Simulation summary

According to r²SCAN, the (001) TiTaCu surface (space group P4/nmm) has an E_vac − EF of 4.43 eV.

According to HSE06+D3, K4ZnAs2 (space group R-3m) has an atomic volume of 34.2 Å^3/atom. Experiment gives it a volume of 36.67 Å³/atom (293 K, diffraction).